First-principles data

With HSE06+D3(BJ), we obtain for C20H14F4O4 (P-1) (remark: without LO-TO splitting) a highest Γ-point phonon frequency of 3261 cm^-1.

Calculations on Sc2Cu2Al2InSn (Cmmm) with HSE06 (remark: without LO-TO splitting) yield a highest Γ-point phonon frequency of 307 cm^-1.

With PBEsol, we obtain for Pb4SnS3Se2 (I4/mmm) (remark: without LO-TO splitting) a highest Γ-point phonon frequency of 219 cm^-1.

With PBEsol, we obtain for Ga6P3AsSb2 (P3m1) (remark: without LO-TO splitting) a highest Γ-point phonon frequency of 358 cm^-1.

Calculations on iron gallium germanide (Fe5GaGe2) (I4/mmm) with LDA (remark: without LO-TO splitting) yield a highest Γ-point phonon frequency of 335 cm^-1.

Calculations on intermetallic Pt10CuNi (P2/m) with EAM (force field) (remark: without LO-TO splitting) yield a highest Γ-point phonon frequency of 196 cm^-1.

Calculations on Bi2Al3P3S3 (Pmm2) with PET-OMat-S (machine-learned potential) (remark: without LO-TO splitting) yield a highest Γ-point phonon frequency of 428 cm^-1.

With PBEsol, we obtain for lanthanum gold germanide (LaAu4Ge3) (P4/mmm) (remark: without LO-TO splitting) a highest Γ-point phonon frequency of 243 cm^-1.

With MACE-MPA-0 (machine-learned potential), we obtain for cadmium lead telluride (CdPb7Te8) (R3m) (remark: without LO-TO splitting) a highest Γ-point phonon frequency of 135 cm^-1.

With LDA, we obtain for CdHg3S3Te (R3m) (remark: without LO-TO splitting) a highest Γ-point phonon frequency of 276 cm^-1.

Calculations on intermetallic HfMnCoSn (F-43m) with PET-OMat-S (machine-learned potential) (remark: without LO-TO splitting) yield a highest Γ-point phonon frequency of 236 cm^-1.

With PBEsol, we obtain for intermetallic V2RhCo (P4/mmm) (remark: without LO-TO splitting) a highest Γ-point phonon frequency of 285 cm^-1.

Experimentally, CuS2 (Pa-3) has a highest zone-centre phonon of 512 cm⁻¹ (powder, Raman scattering in a diamond anvil cell). With rev-vdW-DF2, we obtain for CuS2 (copper disulfide) (R-3m) (remark: without LO-TO splitting) a highest Γ-point phonon frequency of 271 cm^-1.

Calculations on nickel palladium silicide (NiPdSi2) (P4mm) with MACE-MPA-0 (machine-learned potential) (remark: without LO-TO splitting) yield a highest Γ-point phonon frequency of 340 cm^-1.

Calculations on YZr8 (P6/mmm) with PBEsol (remark: without LO-TO splitting) yield a highest Γ-point phonon frequency of 194 cm^-1.

Calculations on intermetallic MgYRh2Ga2 (P-3m1) with PBEsol (remark: without LO-TO splitting) yield a highest Γ-point phonon frequency of 305 cm^-1.

With PET-OMat-S (machine-learned potential), we obtain for lithium silver lutetium sulfide (Li3AgLu4S8) (P-3m1) (remark: without LO-TO splitting) a highest Γ-point phonon frequency of 327 cm^-1.

With PET-OMat-S (machine-learned potential), we obtain for intermetallic CoNiAg2Al6 (Amm2) (remark: without LO-TO splitting) a highest Γ-point phonon frequency of 346 cm^-1.

With MEAM (force field), we obtain for intermetallic MnNi3Co (I4mm) (remark: without LO-TO splitting) a highest Γ-point phonon frequency of 298 cm^-1.

Calculations on C6H5N3OS (P21) (at 2 GPa) with rVV10 (remark: without LO-TO splitting) yield a highest Γ-point phonon frequency of 3132 cm^-1.

With SevenNet-0 (machine-learned potential), we obtain for Ni5Mn2Sb (I4/mmm) (remark: doubtful: it relaxed to a cell whose proportions differ from the given one's by over 8%; without LO-TO splitting) a highest Γ-point phonon frequency of 252 cm^-1.

With PBEsol, we obtain for intermetallic CdCrRh2 (P4/mmm) (remark: without LO-TO splitting) a highest Γ-point phonon frequency of 299 cm^-1.

Calculations on silver zinc niobium oxide (AgZnNbO4) (I-4) with CHGNet 0.3.0 (machine-learned potential) (remark: without LO-TO splitting) yield a highest Γ-point phonon frequency of 782 cm^-1.

With vdW-DF-cx, we obtain for barium lead bromide (BaPbBr) (R-3m) (remark: without LO-TO splitting) a highest Γ-point phonon frequency of 125 cm^-1.